Hg₂STe₂Zn (P3m1) was studied in DFT (PBE), where its bulk modulus equals 39 GPa.
Within DFT (PBE), Cu₂Pt (I4/mmm) (remark: doubtful: it includes the strain energy of another functional's geometry) is found to have a formation energy of -0.08 eV per atom.
Within r2SCAN+rVV10, BaO₆PbSn₂ (P4/mmm) is found to have a volume of 13.7 Å³ per atom.
Within PET-OMAD-S (machine-learned potential), Hf4ZrN5 (I4/m) (-1.6% biaxial strain in the (001) plane) is found to have an energy relative to the unstrained cell of 12.49 meV/atom and a mean in-plane stress, positive in tension of -11.19 GPa.
Within SevenNet-0 (machine-learned potential), TaMoW2 (F-43m) (on the lattice of TaNbW2) is found to have a lowest optical phonon at the zone centre (negative if imaginary) of 60.98 cm⁻¹.
Within DFT (PBEsol), CNZr₃ (R3̄) (-1.6% strain applied along the [0001] axis) is found to have a calculated band gap of 0.00 eV.
Within rev-vdW-DF2, MoTe₄W (P3̄m1) (remark: doubtful) is found to have a hole mass (harmonic mean over directions) of 0.565 m_e.
Within r2SCAN+rVV10, a sheet of Bi2As2SeTe2S3 is found to have a calculated smallest direct gap of 1.042 eV.
Within DFT (PBEsol), a sheet of WMoO6 (+1% uniaxial strain in its plane, at right angles to a shortest lattice vector) is found to have a hole mass (harmonic mean over directions) of 1.244 m_e.
PbCdS2 (P-6m2) (on the lattice of PbZnS2) was studied in hybrid DFT (HSE06), where its calculated band gap equals 0.00 eV.
CdGe₂O₄Sn (I4mm) was studied in r2SCAN+rVV10, where its calculated band gap equals 0.33 eV.
Within DFT (PBE), AuO₆PSn₂ (Pmm2) is found to have a formation energy of -0.94 eV per atom.
In4Br7 (R-3m) was studied in DFT (r2SCAN), where its volume equals 36.2 Å³ per atom. Measurements on it find a volume of 35.09 Å³/atom (diffraction).
Within mBJ, O₆PbSnTi₂ (P4/mmm) (pressurized to 6 GPa) is found to have a calculated smallest direct gap of 1.606 eV.
NbO₄Zr (P4̄m2) (biaxial ε_∥ = +0.75%, (001) plane) was studied in DFT (r2SCAN), where its energy relative to the unstrained cell equals 2.096 meV/atom and its mean in-plane stress, positive in tension equals 4.409 GPa.
Within DFT (r2SCAN), CsH₆KO₆Sn (R3) is found to have a formation energy of -1.44 eV per atom.
Within DFT (r2SCAN), NaNO3 (R3m) is found to have a calculated band gap of 3.09 eV.
Within DFT (PBEsol), HfZrNb2N4 (Pmmm) (+0.75% biaxial strain in the (100) plane) is found to have a density of states within about 0.2 eV of the Fermi level of 0.454 states/eV per atom.
A two-dimensional crystal of BiSbSeTe₂ (uniaxial strain of -3% parallel to the shortest primitive vector) was studied in DFT (PBEsol), where its transverse strain in the plane equals 0.699 %.
Within PBE+D3(BJ), GaInPSb (Pmm2) is found to have a bulk modulus of 57 GPa.
Within SCAN, AsGa₂In₂N₃ (Pm) (+1.5% strain applied along the [100] axis) is found to have a volume of 16.0 Å³ per atom.
Within PET-MAD-S 1.6 (machine-learned potential), ZrNb4C2N3 (R-3m) is found to have a lowest optical phonon at the zone centre (negative if imaginary) of 85.33 cm⁻¹.
Within DFT (PBE), O₄RuTi (Pmn2₁) (-2.25% strain applied along the [001] axis) is found to have a largest spin moment on one atom of 0.123 μB.
MoP₄Ta₂W (P3m1) was studied in DFT (PBEsol), where its lattice constant a equals 3.246 Å, its lattice constant c equals 13.00 Å, its density equals 10.71 g/cm³ and its mean distance to the nearest neighbour equals 2.473 Å.